Simulation summary

| compound | space group | case | method | remark | result | experiment |
|---|---|---|---|---|---|---|
| monoclinic Al₄As₃In₃P₄ | Cm | substitutional selenium on the arsenic site (SeAs) (site 3 of 3), substituted fraction x = 1/9 | GGA-PBE | - | lattice parameter a 7.100 angstrom; cell length b 4.102 angstrom; c lattice constant 23.58 angstrom; average bond length at the dopant site (4 nearest neighbors) 2.586 angstrom; relative change in mean atomic volume 0.605 % | - |
| monoclinic ordered Al₀.₂₅Ga₀.₇₅As | Cm | - | optB88-vdW | doubtful: it includes the strain energy of another functional's geometry | ΔH_f -0.37 eV atom⁻¹ | - |
| γ-germanium nitride | Fd3̄m | neutral vacant germanium site (VGe) (6-fold site), simulation box of 28 atoms | LDA | - | calculated largest gap near E_F 1.496 eV; calculated HOMO-LUMO gap 0.000 eV | - |
| D024 HfPd3 | P63/mmc | - | GGA-PBE | - | V/N 16.1 Å3/atom | volume 15.57 Å³/atom (diffraction) |